{"formula": "rhombohedral ordered ErTe0.5S0.5", "sg": "R-3m, rhombohedral", "xc": "GGA-PBEsol", "mean Fermi velocity [10⁵ m/s]": 0.589, "spin polarisation near the Fermi level [%]": -91.86, "largest spin moment on one atom [μB]": 2.349}
{"formula": "tetragonal InMo", "sg": "P4/nmm, tetragonal", "xc": "WC", "remark": "doubtful", "mean Fermi velocity [10⁵ m/s]": 4.930}
{"formula": "cubic TiTaNbCo", "sg": "F-43m, cubic", "xc": "r²SCAN", "remark": "doubtful", "mean Fermi velocity [10⁵ m/s]": 2.549}
{"formula": "tetragonal YbPd2Pt", "sg": "P4/mmm, tetragonal", "xc": "HSE", "mean Fermi velocity [10⁵ m/s]": 2.379}
{"formula": "rhombohedral Sr2CoGe", "sg": "R3m, rhombohedral", "case": "uniaxial [0001] strain of -2%", "xc": "SG4", "remark": "doubtful", "mean Fermi velocity [10⁵ m/s]": 2.566}
{"formula": "trigonal HgSbAs", "sg": "P3m1, trigonal", "xc": "TM", "remark": "doubtful", "mean Fermi velocity [10⁵ m/s]": 8.332}
{"formula": "S", "sg": "Pm-3m", "xc": "WC", "remark": "doubtful", "mean Fermi velocity [10⁵ m/s]": 15.25}
{"formula": "tetragonal Hf2FeIn", "sg": "P4/mmm, tetragonal", "xc": "SCAN", "remark": "doubtful", "mean Fermi velocity [10⁵ m/s]": 2.844}
{"formula": "TiRh3", "sg": "Pm-3m", "case": "+1.2% biaxial strain in the (110) plane", "xc": "GGA-PBEsol", "mean Fermi velocity [10⁵ m/s]": 3.942, "energy relative to the unstrained cell [meV/atom]": 6.421, "mean in-plane stress, positive in tension [GPa]": 6.132}
{"formula": "hexagonal close-packed platinum", "xc": "r²SCAN", "remark": "doubtful", "mean Fermi velocity [10⁵ m/s]": 3.856}
{"formula": "TiRh", "sg": "P4/mmm", "case": "+3% uniaxial strain along [001]", "xc": "HSE12s", "mean Fermi velocity [10⁵ m/s]": 5.591}
{"formula": "Ni3Fe", "sg": "I4/mmm", "xc": "GGA-PBEsol", "mean Fermi velocity [10⁵ m/s]": 2.408, "spin polarisation near the Fermi level [%]": -66.76, "shear modulus (Hill average) [GPa]": 107.2, "Young's modulus (Hill average) [GPa]": 277.4, "elastic constant C11 [GPa]": 309.3, "elastic constant C12 [GPa]": 183.0}
{"formula": "hexagonal TiSn", "sg": "P63/mmc, hexagonal", "xc": "LDA", "remark": "doubtful", "mean Fermi velocity [10⁵ m/s]": 2.676}
{"formula": "hexagonal NbAu2", "sg": "P6/mmm, hexagonal", "case": "(11-20)-plane biaxial strain: -1.5%", "xc": "HSE", "remark": "doubtful", "mean Fermi velocity [10⁵ m/s]": 8.734}
{"formula": "tetragonal LaYMgAl", "sg": "P4mm, tetragonal", "case": "at the lattice parameters of LaYAgAl", "xc": "BLYP", "remark": "doubtful", "mean Fermi velocity [10⁵ m/s]": 2.211}
{"formula": "NiAs-type scandium monotelluride", "xc": "LDA", "remark": "doubtful", "mean Fermi velocity [10⁵ m/s]": 2.774}
{"formula": "hexagonal scandium polonide (ScPo)", "sg": "P63/mmc, hexagonal", "xc": "HSE", "remark": "doubtful", "mean Fermi velocity [10⁵ m/s]": 4.445}
{"formula": "α-titanium", "sg": "P63/mmc, hexagonal", "case": "[0001]–[11-20] shear strain: +2.25%", "xc": "rSCAN", "mean Fermi velocity [10⁵ m/s]": 2.940, "energy relative to the unstrained cell [meV/atom]": 1.701, "shear stress [GPa]": 1.182}
{"formula": "L12 Fe3Pt", "sg": "Pm-3m", "case": "+4.5% uniaxial strain along [110]", "lab value": "unstrained Fe3Pt (Pm-3m): ordered moment 2.7 μB (for Fe)", "xc": "v2-sregTM", "mean Fermi velocity [10⁵ m/s]": 3.727, "spin polarisation near the Fermi level [%]": -65.55, "largest spin moment on one atom [μB]": 2.893}
{"formula": "hexagonal TlSb2", "sg": "P6/mmm, hexagonal", "xc": "GGA-PBEsol", "remark": "doubtful", "mean Fermi velocity [10⁵ m/s]": 10.22}
{"formula": "hexagonal arsenic monoselenide (AsSe)", "sg": "P63/mmc, hexagonal", "case": "4.5 GPa", "xc": "vdW-DF-C09", "mean Fermi velocity [10⁵ m/s]": 5.284, "enthalpy relative to the Cmc21 structure [meV/atom]": 349.0}
{"formula": "trigonal MgSe2", "sg": "P-3m1, trigonal", "xc": "r²SCAN", "mean Fermi velocity [10⁵ m/s]": 4.284}
{"formula": "cubic LiAg3", "sg": "Pm-3m, cubic", "xc": "r²SCAN", "mean Fermi velocity [10⁵ m/s]": 10.20, "shear modulus (Hill average) [GPa]": 26.19, "Young's modulus (Hill average) [GPa]": 70.49, "elastic constant C11 [GPa]": 95.60, "elastic constant C12 [GPa]": 66.55, "elastic constant C44 [GPa]": 38.84}
{"formula": "L12 AuCu3", "xc": "GGA-PBEsol", "remark": "doubtful", "mean Fermi velocity [10⁵ m/s]": 8.251}